First-principles data

## CuIn31P31At (Cm)
r2SCAN+rVV10 results
formation energy from the elements: -0.32 eV per atom

## SrFeO4 (I41/amd)
HSE06 results
formation energy from the elements: -1.50 eV per atom

## LaYSeS (R3m)
PBEsol results
formation energy from the elements: -2.03 eV per atom

## Ti13Ni6Pt12N6 (Pm-3m)
r2SCAN results
formation energy from the elements: -1.05 eV per atom

## LuAg6ScSb4S12 (R3)
r2SCAN+rVV10 results
formation energy from the elements: -0.60 eV per atom

## LaPd7 (P6_3/mmc)
r2SCAN results
formation energy from the elements: -0.42 eV per atom

## lithium cobalt oxide (Fd-3m)
r2SCAN results
formation energy from the elements: -1.75 eV per atom
expt.: LiCoO2 (R-3m): formation enthalpy -679.6 kJ/mol (powder, 300 K)

## calcium peroxide (Pa-3)
r2SCAN results
formation energy from the elements: -2.09 eV per atom
expt.: CaO2 (CaC2 type, I4/mmm): formation enthalpy -157.5 kcal/mol (298 K)